First-principles data

tetragonal Bi3 Cs1 Mg4 (P4/mmm, #123) by DFT (r2SCAN) -> V/N 33.9 A^3/atom
ZnAl2S4 (R-3m) by DFT (LDA) -> V/N 19.2 A^3/atom [measured: ZnAl2S4 (Fd-3m): volume = 17.88 Å³/atom (diffraction)]
trigonal Hg1 Pb1 Se1 Te1 (P3m1, #156) by hybrid DFT (HSE06) -> V/N 37.7 A^3/atom
trigonal Hf1 Nb1 O6 W1 (P312, #149) by rMS-RPBEl -> V/N 11.7 A^3/atom
orthorhombic Br1 H1 In1 (Immm, #71) by DFT-PBEsol -> V/N 26.1 A^3/atom
trigonal Al1 C1 W1 Zr1 (P-3m1, #164) by DFT-PBEsol -> V/N 14.9 A^3/atom
cubic Mo3 Ta1 (Fm-3m, #225) by rMS-RPBEl -> V/N 16.1 A^3/atom
monoclinic B1 Ga1 N1 Sb1 (Cm, #8) by PET-OMat-S (machine-learned potential) -> V/N 15.6 A^3/atom
Heusler Co2MnSb, under 1.5 GPa pressure by hybrid DFT (HSE06) -> V/N 13.3 A^3/atom
rhombohedral tellurium (R-3, #148), under 1.5 GPa pressure by r²SCANh -> V/N 34.1 A^3/atom [measured: Te (P3221) at ambient pressure: volume = 33.77 Å³/atom (diffraction)]
hexagonal In1 S2 Ta1 (P-6m2, #187), +1.2% uniaxial deformation along [0001] by TPSS -> V/N 21.2 A^3/atom
YPt2Ag (I4/mmm) by r²SCAN+SOC -> V/N 18.1 A^3/atom
orthorhombic Au1 Cd1 Cs1 Se2 (Cmme, #67), -1.5% equibiaxial strain in (001) by PET-OMAD-S (machine-learned potential) -> V/N 29.4 A^3/atom
Hf2AlN (Immm) by r²SCAN+SOC -> V/N 15.7 A^3/atom
monoclinic Gd3 Rb2 S6 Tl1 (C2/m, #12) by PET-OMat-S (machine-learned potential) -> V/N 27.9 A^3/atom
zinc-blende boron phosphide by AM05 -> V/N 11.5 A^3/atom [measured: volume = 11.68 Å³/atom (diffraction)]